DFT results

GeBi₄Te₇ in P3̄m1 by r2SCAN+rVV10 => volume per atom 33 Å3/atom
HgMg3Se3Te in P3m1, -2.4% biaxial strain in the (11-20) plane by B3LYP+SOC => volume per atom 29 Å3/atom
ZrS3 in P21/m, -3.6% biaxial strain in the (001) plane by PET-OMat-S+D3(BJ) (machine-learned potential) => volume per atom 19 Å3/atom
TaIrCuAl in F-43m by PBEsol => volume per atom 14 Å3/atom
CdHg2S3 in P3m1 by r2SCAN => volume per atom 26 Å3/atom
NiCu₃ in Pmm2 by MACE-MPA-0 (machine-learned potential) => volume per atom 12 Å3/atom
Ni₄PdPt in F4̄3m by EAM (force field) => volume per atom 12 Å3/atom
Li₄TeSeS₄ in C2/m by optB88-vdW => volume per atom 20 Å3/atom
Au₂PtCuLa₂Ge₄ in C222 by HSE06 => volume per atom 20 Å3/atom
Al₂Si₂S₃O₃ in P1 by HSE06 => volume per atom 14 Å3/atom
ZnIn2Se4 in P-42m, +1% biaxial strain in the (001) plane by r2SCAN+D4 => volume per atom 27 Å3/atom; vs expt.: unstrained ZnIn2Se4 (I-4): volume = 26.60 Å³/atom (diffraction)
Nb₄TaHfN₆ in P6̄m2 by LDA => volume per atom 11 Å3/atom
Mo₃S₃Se₂Te in P3m1, uniaxial strain ∥ [11̄00]: -0.8% by LDA => volume per atom 19 Å3/atom
SrPt2GaAl in I-4m2 by PBEsol => volume per atom 20 Å3/atom
ZnTiSc₂C in P4/mmm by PBEsol => volume per atom 16 Å3/atom
SrCuTeF in P4/nmm, +1.2% uniaxial strain along [100] by CHGNet 0.3.0 (machine-learned potential) => volume per atom 22 Å3/atom
MgGa4As4Se in R3m by PBEsol => volume per atom 23 Å3/atom
Sn₂Ge₂Se₂STe in Pm by rev-vdW-DF2 => volume per atom 28 Å3/atom
Al₂Co₂Ti in I4/mmm, under an applied pressure of 6 GPa by HSE06 (remark: doubtful: it relaxed to a cell whose proportions differ from the given one's by over 8%) => volume per atom 13 Å3/atom
ordered PtSi₀.₅Ge₀.₅ in Pmc2₁ by PBEsol => volume per atom 16 Å3/atom
Y2PdCuAl4 in Amm2 by r2SCAN+SOC => volume per atom 19 Å3/atom
RbFr₂H₃ in I4/mmm, under biaxial strain of -1% in the (100) plane by PET-MAD-S 1.6 (machine-learned potential) => volume per atom 31 Å3/atom
In2Al2Te3S3 in Cm by BEEF-vdW => volume per atom 31 Å3/atom
Al₅GaP₅Sb in P3m1 by LDA => volume per atom 21 Å3/atom